First-principles data

VWO4 [Pbcn] / HSE / maximum on-site magnetic moment 1.99 μB / μ_0M_s 0.00 T / E(lowest non-FM order) − E(FM) -117 meV per magnetic atom
Co4 Fe1 Mn5 [P4/mmm, tetragonal] / r²SCAN (remark: the magnetic order is undecided) / maximum on-site magnetic moment 3.22 μB / μ_0M_s 1.78 T / absolute value of the spin polarization at E_F 65 % / E(lowest non-FM order) − E(FM) -1 meV per magnetic atom
Co5 V1 [Cmmm, orthorhombic] / r²SCAN / maximum on-site magnetic moment 1.82 μB / μ_0M_s 1.13 T / absolute value of the spin polarization at E_F 65 %
Al2 Cr3 Mn1 [P4mm, tetragonal] / r²SCAN / maximum on-site magnetic moment 3.32 μB / μ_0M_s 0.09 T / absolute value of the spin polarization at E_F 6 %
Al1 C1 Fe3 [R-3m, rhombohedral] / r²SCAN / maximum on-site magnetic moment 2.13 μB / μ_0M_s 0.00 T / absolute value of the spin polarization at E_F 0.00 % / E(lowest non-FM order) − E(FM) -82 meV per magnetic atom
Fe2 Ge1 K1 N1 [Cmcm, orthorhombic] / r²SCAN / maximum on-site magnetic moment 2.40 μB / μ_0M_s 0.00 T / absolute value of the spin polarization at E_F 0.00 % / E(lowest non-FM order) − E(FM) -223 meV per magnetic atom
Ca3 O7 V2 [P21, monoclinic] / r2SCAN+U (remark: the magnetic order is undecided) / maximum on-site magnetic moment 0.80 μB / μ_0M_s 0.17 T / E(lowest non-FM order) − E(FM) 0.2 meV per magnetic atom
As2 Mn2 Sr1 [I4/mmm, tetragonal] / r²SCAN / maximum on-site magnetic moment 3.88 μB / μ_0M_s 0.00 T / E(lowest non-FM order) − E(FM) -445 meV per magnetic atom [observed: As2 Mn2 Sr1 (trigonal CaAl2Si2-type, P-3m1): ordered moment 3.6 μB (for Mn, neutron diffraction)]
Mn1 Os1 Zr1 [Imma, orthorhombic] / r²SCAN / maximum on-site magnetic moment 3.12 μB / μ_0M_s 0.00 T / absolute value of the spin polarization at E_F 0.00 % / E(lowest non-FM order) − E(FM) -24 meV per magnetic atom
Fe1 Sb1 Te1 [P21/c, monoclinic] / r²SCAN / maximum on-site magnetic moment 1.51 μB / μ_0M_s 0.00 T / absolute value of the spin polarization at E_F 0.00 % / E(lowest non-FM order) − E(FM) -44 meV per magnetic atom
O9 V3 Zr1 [Cc, monoclinic] / r2SCAN+U (remark: the magnetic order is undecided) / maximum on-site magnetic moment 0.58 μB / μ_0M_s 0.053 T / E(lowest non-FM order) − E(FM) 0.0 meV per magnetic atom
L10 MnIr [P4/mmm, tetragonal] / r²SCAN / maximum on-site magnetic moment 3.43 μB / μ_0M_s 0.00 T / absolute value of the spin polarization at E_F 0.00 % / E(lowest non-FM order) − E(FM) -183 meV per magnetic atom
Mn2 O12 P3 [R-3, rhombohedral] / r2SCAN+U (remark: the magnetic order is undecided) / maximum on-site magnetic moment 2.63 μB / μ_0M_s 0.06 T / absolute value of the spin polarization at E_F 99 %
Mo2 Si3 Ti3 [Amm2, orthorhombic] / r²SCAN (remark: the magnetic order is undecided) / maximum on-site magnetic moment 0.13 μB / μ_0M_s 0.04 T / absolute value of the spin polarization at E_F 3 %
Cd3MnS4 [P-43m] / HSE / maximum on-site magnetic moment 4.35 μB / μ_0M_s 0.00 T / E(lowest non-FM order) − E(FM) -4 meV per magnetic atom
Ge3 Ni2 O8 [C2/m, monoclinic] / r2SCAN+U / maximum on-site magnetic moment 1.68 μB / μ_0M_s 0.00 T / E(lowest non-FM order) − E(FM) -2.1 meV per magnetic atom